Calculated properties

Crystal & Symmetry & System & lab value & Theory & Volume [Å³/atom] \\
\hline
InRh$_{2}$Mn & P4/mmm & (001) biaxial strain, ε = -1% & - & DFT-r2SCAN & 15.1 \\
GaScO$_{3}$ & P6$_{3}$/mmc & - & - & DFT (LDA) & 11.2 \\
MgTe & P-3m1 & - & MgTe (P63mc): volume = 33.00 Å³/atom (diffraction) & rev-vdW-DF2 & 33.1 \\
CCl3F3Si & C2/m & - & volume = 21.24 Å³/atom (diffraction) & r2SCAN+D3(BJ) & 20.7 \\
VMo$_{3}$S$_{8}$ & Cmcm & - & - & rVV10 & 18.3 \\
NiAs-type AlP & P63/mmc & -0.75% biaxial strain in the (11-20) plane & - & GFN1-xTB (tight binding) & 17.4 \\
GeSn$_{8}$C & R3m & at a pressure of 1 GPa & - & PET-OMat-S (machine-learned potential) & 30.5 \\
C$_{12}$H$_{36}$Br$_{2}$P$_{4}$Tc & I$\bar{4}$2m & - & - & rVV10 & 9.6 \\